First-principles data

tetragonal lithium aluminum selenide LiAlSe2 (space group I-42d) by r²SCAN → mass density 3.44 g/cm3, energy above the lowest-energy combination of other phases -101 meV atom⁻¹, cohesive energy Ec 3.82 eV per atom
HgZn3Se4 (space group Pmm2) by r²SCAN+rVV10 → E_form -0.67 eV per atom
monoclinic silver bismuth oxide AgBiO2 (space group P21/m) by r²SCAN → static εr 21.9
hexagonal intermetallic PrMgAu2 (space group P63/mmc) by r²SCAN (remark: 4f moments left out) → net spin moment 0.00 μ_B/atom
cubic Cs2PoI6 (space group Fm-3m) by r²SCAN+rVV10 → E_form -1.01 eV per atom
orthorhombic BeSiN2, element: Be by r²SCAN, harmonic → r2SCAN rms vibrational amplitude of Be per Cartesian direction at 298 K 0.065 Å
hexagonal BiB3S6 (space group P-6c2) by r²SCAN+rVV10 → min. optical phonon freq. (Γ point) 7 cm-1, maximum phonon frequency ω_max at Γ (with NAC) 989 cm-1
AlSbI5 (space group C2) by r²SCAN+D4 → net spin moment 0.00 μ_B/atom
orthorhombic intermetallic Au2Cd (space group Immm) by GGA-PBEsol → net spin moment 0.00 μ_B/atom
In3AsSe3 (space group Cmc21) by r²SCAN+rVV10 → electron effective mass m* 0.13 m_e
B2 CuBe by r²SCAN+rVV10, for the best-conducting or the mean polarisation → energy of the first plasmon for the polarisation of highest conductivity or averaged over polarisations 3.26 eV
Ca2BeSi2O7 (space group P-421m) by r²SCAN, at 300 K with vibrations → mean atomic volume at T = 300 K (r²SCAN, lattice vibrations included) 11.56 Å³ per atom [measured: volume 11.50 Å³/atom (diffraction)]